DFT results

| Compound | Space group | Case | Method | Remark | Result | experimental value |
|---|---|---|---|---|---|---|
| orthorhombic Cu4BaAs2 | Cmmm | at 15 GPa | r2SCAN | - | volume 15.8 Å³/atom | Cu4BaAs2 (R-3m) at ambient pressure: volume = 18.09 Å³/atom (diffraction) |
| tetragonal Zn2IrY3 | P4/mmm | - | HSE06 | - | lowest optical phonon at the zone centre (negative if imaginary) 74.87 cm⁻¹ | - |
| rhombohedral zinc(II) selenide | R3m | - | HSE06 | - | lowest optical phonon at the zone centre (negative if imaginary) 44.51 cm⁻¹ | - |
| orthorhombic Zn2AuLaGe | Imm2 | - | PBEsol | - | lowest optical phonon at the zone centre (negative if imaginary) 48.08 cm⁻¹; electron-phonon coupling constant λ 0.402; electrons' mean free path at 300 K 7.937 nm | - |
| tetragonal Zn3ZrTi2 | P4/mmm | on the lattice of Ti2NbZn3 | AM05 | - | calculated band gap 0.00 eV | - |
| monoclinic Sn3ZnPb2S6 | C2/m | - | PBEsol | - | calculated smallest direct gap 0.265 eV | - |
| YAgTeSe | Cmm2 | - | MACE-MPA-0 (machine-learned potential) | - | formation energy -1.09 eV/atom | - |
| YBaCuFeO5 | P4mm | +2% uniaxial strain along [001], other dimensions held | r2SCAN | not the ground state | magnetic moment 0.54 μB/atom | - |
| monoclinic Si6CSn2Ge3 | C2 | - | PBEsol | - | formation energy 0.17 eV/atom | - |
| Ti2AgCuAl2 | P-6m2 | - | r2SCAN | - | density of states within about 0.2 eV of the Fermi level 0.912 states/eV per atom; Drude plasma energy (mean over directions) 3.814 eV; Drude plasma energy (in the basal plane) 2.536 eV; Drude plasma energy (along c) 5.548 eV; resistivity times mean free path, ρλ (mean over directions) 10.34 10⁻¹⁶ Ω m²; resistivity times mean free path, ρλ (in the basal plane) 22.87 10⁻¹⁶ Ω m² | - |
| monoclinic barium triselenide | Pc | - | PET-OMAD-S (machine-learned potential) | doubtful | formation energy -1.02 eV/atom | - |
| monoclinic In2Br4ICl | Cm | - | rVV10 | without LO-TO splitting | highest zone-center phonon 220 cm-1 | - |
| SrBaMgPAs | Cmc21 | - | r2SCAN | - | formation energy -1.23 eV/atom | - |
| Ag2CuGaF6 | C2/m | - | HSE06 | - | calculated smallest direct gap 2.839 eV | - |
| CaHe2TiF6 | Fm-3m | - | PBEsol | - | lowest optical phonon at the zone centre (negative if imaginary) 49.28 cm⁻¹; mean electronic relative permittivity 2.198; long-wavelength refractive index (mean over directions) 1.482; birefringence (extraordinary less ordinary index) 0.000 | - |
| tetragonal Cu2TaZr3Hf2 | I4mm | - | PET-OMat-S (machine-learned potential) | - | transverse speed of sound in a polycrystal 2.320 km/s; elastic Debye temperature 286.5 K | - |
| rhombohedral GaMg3La4 | R-3m | - | HSE06 | - | volume 30.1 Å³/atom | - |
| 6H-zinc sulphide | P6_3mc | - | r²SCANh | - | calculated smallest direct gap 3.423 eV | band gap = 3.84 eV (6H) |
| tetragonal Sc2LiNaTe4 | I-4 | - | r2SCAN | - | volume 36.4 Å³/atom | - |
| rhombohedral Al2In3P4Sb | R3m | +1.5% biaxial strain in the (0001) plane | optB86b-vdW | - | density of states within about 0.2 eV of the Fermi level 0.032 states/eV per atom | - |
| tetragonal InIrO4 | I4_1md | - | HSE06 | - | formation energy -0.91 eV/atom | - |
| tetragonal Al3Co4Ge | P4/mmm | - | MACE-MPA-0 (machine-learned potential) | without LO-TO splitting | highest zone-center phonon 375 cm-1 | - |
| tetragonal NiPt2Zr | P4/mmm | - | EAM (force field) | doubtful: it relaxed to a cell whose proportions differ from the given one's by over 8%; without LO-TO splitting | highest zone-center phonon 233 cm-1 | - |
| r-boron nitride | R3m | -1.5% biaxial strain in the (0001) plane | DD-RSH-CAM | - | calculated smallest direct gap 7.440 eV | BN (hexagonal (h-BN), P63/mmc): smallest direct gap = 6.4 eV (film, 300 K, photocurrent spectroscopy) |
| pyroxene-type GaBiO3 | - | - | r2SCAN | - | lattice constant a 5.432 Å; lattice constant b 5.141 Å; lattice constant c 9.968 Å; density 7.796 g/cm³; mean distance to the nearest neighbour 1.917 Å | a = 5.416, b = 5.133, c = 9.937 Å (time-of-flight neutron powder diffraction, on the paper's own axes) |
| trigonal BaSrNI | P-3m1 | - | PET-MAD-S 1.6 (machine-learned potential) | without LO-TO splitting | highest zone-center phonon 394 cm-1 | - |
| rhombohedral V2NbC2 | R-3m | - | PET-MAD-S 1.6 (machine-learned potential) | without LO-TO splitting | highest zone-center phonon 618 cm-1 | - |
| monoclinic Al2BNP2 | Cm | - | r2SCAN | - | lowest optical phonon at the zone centre (negative if imaginary) 190.7 cm⁻¹ | - |
| CrMoRu | Imma | - | WC | - | calculated band gap 0.00 eV | - |
| tetragonal In3Al3Fe4Mn2 | I4/mmm | - | r²SCAN+rVV10 | - | magnetic moment 1.38 μB/atom | - |
| Li5YO4 | C2/m | - | PBEsol | - | volume 11.1 Å³/atom | - |
| CaZnGa2 | R-3m | - | r²SCAN-L | - | volume 20.9 Å³/atom | - |